| Compound | Symmetry | System | experiment | Theory | Remark | Result |
|---|---|---|---|---|---|---|
| Be2Ge | Fm-3m | +0.75% equibiaxial strain in (110) | - | MACE-MPA-0 (machine-learned potential) | - | average volume per atom 12.8 Å^3/atom |
| Fe3Ir4In | Pmmm | - | - | DFT (PBEsol) | - | ρ_calc 15.52 g/cc; mean nearest-neighbour distance 2.576 Å; cell parameter a 3.048 Å; unit cell dimension b 4.299 Å; c-axis length 8.584 Å; average first-shell bond length around the Ir site 2.773 Å |
| AlNiLi2O4 | C2/m | +1.5% biaxial strain in (001), no Poisson relaxation | - | DFT (PBEsol) | - | D(E) averaged from about 0.2 eV below to about 0.2 eV above EF 0.224 states/eV per atom; spin polarization near EF 99.81 %; maximum local spin moment 0.737 Bohr magnetons; energy difference ΔE with respect to the unstrained lattice 3.255 meV per atom; ⟨σ∥⟩ (tension positive) 4.541 GPa |
| CrB-type GaNd | - | +2% equibiaxial strain in (010) | GaNd (Cmcm): a = 4.435, b = 11.23, c = 4.182 Å (diffraction, on the paper's own axes) | DFT (PBE) | - | cell parameter a 4.633 Å; unit cell dimension b 11.11 Å; c-axis length 4.273 Å; ρ_calc 6.462 g/cc; mean nearest-neighbour distance 2.943 Å; minimum distance from Ga to its nearest neighbors 2.654 Å |
| Cu5In3O4 | Pm | at 1.5 gigapascals | - | hybrid DFT (HSE06) | doubtful: the step to a band edge, which was taken from another method's bands, may not hold here | calculated Eg^dir 0.660 eV |
| Ru2LaNaO6 | P4/mmm | - | - | MS2 | - | D(E) averaged from about 0.2 eV below to about 0.2 eV above EF 0.417 states/eV per atom; spin polarization near EF -9.16 %; maximum local spin moment 1.265 Bohr magnetons |
| Co4GeSi3 | R3 | - | - | SCAN | - | average volume per atom 10.8 Å^3/atom |
| Zr3Si3N8 | Pm | - | - | DFT (PBE) | - | electron effective mass 0.86 m_0 |